When tetragonal MnSbO4 in I41md is calculated with r2SCAN+rVV10, the highest magnetic moment on any atom is 3.41 μ_B, the saturation magnetisation μ_0M_s is 0.71 T and the magnetic energy difference ΔE = E_other − E_FM (lowest-energy other order) is 53 meV per magnetic atom. We ran r2SCAN on rhombohedral CrAlO3 in R3c and found that its highest magnetic moment on any atom is 2.45 μ_B, its saturation magnetisation μ_0M_s is 0.77 T and its magnetic energy difference ΔE = E_other − E_FM (lowest-energy other order) is 8 meV per magnetic atom. When tetragonal Ir4FeMn in P4/mmm is calculated with r2SCAN, the highest magnetic moment on any atom is 3.36 μ_B, the saturation magnetisation μ_0M_s is 0.00 T, the modulus of the electron spin polarization P(E_F) is 0.0 % and the magnetic energy difference ΔE = E_other − E_FM (lowest-energy other order) is -167 meV per magnetic atom. When NiWO4 in P2/c is calculated with r2SCAN+U, the highest magnetic moment on any atom is 1.70 μ_B, the saturation magnetisation μ_0M_s is 0.00 T and the magnetic energy difference ΔE = E_other − E_FM (lowest-energy other order) is -8 meV per magnetic atom. As measured, it has an ordered moment of 2.25 μB (for Ni, by neutron diffraction, on a single crystal). When antiperovskite SnFe3N in Pm-3m is calculated with r2SCAN, the highest magnetic moment on any atom is 2.14 μ_B, the saturation magnetisation μ_0M_s is 1.27 T, the modulus of the electron spin polarization P(E_F) is 36 % and the magnetic energy difference ΔE = E_other − E_FM (lowest-energy other order) is 11 meV per magnetic atom. When hexagonal Ti3YB2 in P6/mmm is calculated with PBEsol (remark: the magnetic order is undecided), the highest magnetic moment on any atom is 0.08 μ_B, the saturation magnetisation μ_0M_s is 0.06 T, the modulus of the electron spin polarization P(E_F) is 10 % and the magnetic energy difference ΔE = E_other − E_FM (lowest-energy other order) is 1 meV per magnetic atom. We ran r2SCAN+rVV10 on rhombohedral CrInS3 in R3c and found that its highest magnetic moment on any atom is 2.72 μ_B, its saturation magnetisation μ_0M_s is 0.00 T and its magnetic energy difference ΔE = E_other − E_FM (lowest-energy other order) is -1.1 meV per magnetic atom. When C15 Fe2Ti is calculated with r2SCAN, the highest magnetic moment on any atom is 2.49 μ_B, the saturation magnetisation μ_0M_s is 0.99 T and the modulus of the electron spin polarization P(E_F) is 6 %. Experimentally, Fe2Ti (P63/mmc) has an ordered moment of 1.4 μB (for Fe, the largest, on the 6h site, at 4 K).